Simulation summary

With HSE, we obtain for InOsO4 (space group I41md) a calculated Eg of 1.68 eV. With r2SCAN+rVV10, we obtain for carbon dioxide (CO2) (space group R-3m, rhombohedral) a calculated Eg of 7.29 eV. With r²SCAN, we obtain for SrY3HfN5 (space group P3m1) a calculated Eg of 1.28 eV. Calculations on Mg2Ni5Mn4Al2Ge5O24 (space group P1, triclinic) with r²SCAN yield a calculated Eg of 1.92 eV. With r²SCAN, we obtain for Au2TiSi (space group I4/mmm) a calculated Eg of 0.00 eV. With HSE, we obtain for B14Se5 (space group P21/m, monoclinic) a calculated Eg of 2.98 eV. Calculations on Sr2ZnGeS5 (space group P21/c, monoclinic) with r²SCAN yield a calculated Eg of 2.84 eV. Calculations on Ca2SnSiTe6 (space group P-1, triclinic) with r²SCAN yield a calculated Eg of 0.39 eV. With r2SCAN0, we obtain for NaCaNdF6 (space group P3) (remark: 4f levels left out) a calculated Eg of 11.14 eV. With r²SCAN, we obtain for trimanganese carbide (Mn3C) (space group Pnma, orthorhombic) a calculated Eg of 0.00 eV. Calculations on lanthanum trialuminide (LaAl3) (space group P-62m, hexagonal) with r²SCAN yield a calculated Eg of 0.00 eV. In experiments on Li3GaP2 (Cmce), the band gap is 2.18 eV (powder, UV-Vis reflectance). Calculations on Li3GaP2 (space group Cmce, orthorhombic) (start: r²SCAN) with GW (G0W0 from r2SCAN) yield a calculated Eg of 2.35 eV.